Calculated properties

We ran SG4 on AuAgF5 [P-1] (remark: doubtful: it includes the strain energy of another functional's geometry) and found that its formation energy is -1.01 eV/atom.
We ran MS-B86bl on VAsSiO [Pmma] (remark: doubtful: it includes the strain energy of another functional's geometry) and found that its formation energy is -0.66 eV/atom.
When CdTaNi$_2$ [P4/mmm] is calculated with DFT-PBEsol, the formation energy is -0.14 eV/atom.
We ran MS-PBEl on V2CO [P63/mmc] and found that its formation energy is -1.14 eV/atom.
When MgLuPd4In2 [R-3m] is calculated with DFT-HSE06 (remark: doubtful: it includes the strain energy of another functional's geometry), the formation energy is -0.92 eV/atom.
We ran DFT-HSE06 on Ca3Hf2S7 [I4/mmm] and found that its formation energy is -1.77 eV/atom.
We ran RPA@PBEsol on FeCo$_2$Ni [P4/mmm] (remark: doubtful: it includes the strain energy of another functional's geometry) and found that its formation energy is -0.03 eV/atom.
When WRuNi$_2$Ge$_2$ [P4mm] is calculated with DFT-HSE06, the formation energy is -0.05 eV/atom.
When MgTiAg4 [Cmmm] is calculated with DFT-HSE06, the formation energy is -0.03 eV/atom.
When UNi$_5$Al$_2$ [I4/mmm] is calculated with DFT-r2SCAN (remark: doubtful), the formation energy is -0.41 eV/atom.
When CaFeIrGe$_2$ [I$\bar{4}$m2] is calculated with SevenNet-l3i5 (machine-learned potential), the formation energy is -0.50 eV/atom.
We ran DFT-r2SCAN on FeIrMnGa [F-43m] and found that its formation energy is -0.31 eV/atom.
When CuAgAs2N4 [I-4] is calculated with MACE-MPA-0 (machine-learned potential), the formation energy is 0.49 eV/atom.
We ran DFT-r2SCAN on Ca$_2$FeIr$_4$Ge$_3$ [P$\bar{4}$m2] and found that its formation energy is -0.63 eV/atom.
When YGe [P6$_3$/mmc] (started as NiAs type) is calculated with RPA@r2SCAN, the formation energy is -0.66 eV/atom.
When ZnY$_2$Pd$_3$ [P4/mmm] is calculated with r2SCAN+SOC, the formation energy is -0.76 eV/atom.
When PtNi [Pmmn] is calculated with DFT-r2SCAN, the formation energy is -0.07 eV/atom. Measurements on PtNi (P4/mmm) find a formation enthalpy of -19 kJ/mol (298 K, calorimetry).
When Mn3STe2 [P3m1] is calculated with MS1 (remark: doubtful: it includes the strain energy of another functional's geometry), the formation energy is -0.47 eV/atom.
When Pt2CuGa [P4/mmm] is calculated with PET-OMat-S (machine-learned potential), the formation energy is -0.47 eV/atom.
We ran AM05 on Sc$_4$SiGeS$_2$ [P2/m] and found that its formation energy is -1.37 eV/atom.
We ran DFT-PBEsol on Ta2RuSi2 [P4/mbm] and found that its formation energy is -0.61 eV/atom.
We ran optPBE-vdW on La$_{12}$CoAuIn$_4$ [P$\bar{6}$2m] and found that its formation energy is -0.38 eV/atom.
We ran DFT-PBEsol on CdZn$_4$O$_5$ [I4/mmm] and found that its formation energy is -1.27 eV/atom.
When magnesium telluride [P$\bar{3}$m1] is calculated with RPA@r2SCAN, the formation energy is -1.03 eV/atom. In experiments on MgTe (P63mc), the formation enthalpy is -208 kJ/mol, or -1.08 eV/atom (powder, tabulated experimental enthalpy).
We ran OFR2 on Li$_3$Sn [Fm$\bar{3}$m] and found that its formation energy is -0.40 eV/atom.
We ran DFT-PBEsol on CaZn$_2$S$_3$ [C2/m] and found that its formation energy is -1.07 eV/atom.
We ran DFT-PBEsol on RbAuS$_2$O$_8$ [P$\bar{1}$] and found that its formation energy is -1.32 eV/atom.
We ran r2SCAN+D3(BJ) on CuBiSb [I4mm] and found that its formation energy is 0.27 eV/atom.
We ran DFT-r2SCAN on NbIrSi [F$\bar{4}$3m] and found that its formation energy is -0.84 eV/atom.
When Sr$_3$HgSb$_2$O$_9$ [P$\bar{3}$m1] is calculated with DFT (LDA) (remark: doubtful: it includes the strain energy of another functional's geometry), the formation energy is -2.27 eV/atom.
When Ir$_6$CoSi$_7$ [P4/mmm] is calculated with MACE-MPA-0 (machine-learned potential), the formation energy is -0.33 eV/atom.
We ran MACE-MPA-0 (machine-learned potential) on Pd$_2$Ni$_3$In$_2$ [C2/m] and found that its formation energy is -0.17 eV/atom.